Simulation summary

LiTl3Cr2Cl9 (P-3m1)
functional: r2SCAN+U
volume: 24 Å³/atom

Ba5In5Si (P-6m2)
functional: r2SCAN
volume: 35 Å³/atom

Ba8Sr2Mg (C2/m)
functional: r2SCAN
volume: 60 Å³/atom

RbTlFe2Cl8 (C2/m)
functional: r2SCAN+U+rVV10
volume: 31 Å³/atom

C6H6N2O2 (P21/c)
functional: r2SCAN+rVV10
volume: 9 Å³/atom
experimental value: volume = 9.28 Å³/atom (296 K, diffraction)

SrIrPdIn2 (P4/nmm)
functional: r2SCAN
volume: 23 Å³/atom

La4AuAsSe2 (P2/m)
functional: r2SCAN+rVV10
volume: 29 Å³/atom

CaY3In2 (Pmma)
functional: r2SCAN
volume: 29 Å³/atom

BaInSn4 (F-43m)
functional: r2SCAN
volume: 30 Å³/atom

CaCr4S8 (R-3m)
functional: r2SCAN
volume: 21 Å³/atom

half-Heusler HfPtSn
functional: r2SCAN
volume: 21 Å³/atom
experimental value: volume = 20.94 Å³/atom (diffraction)

copper(II) tantalate (CuTa2O6) (Pmmm)
functional: r2SCAN
volume: 12 Å³/atom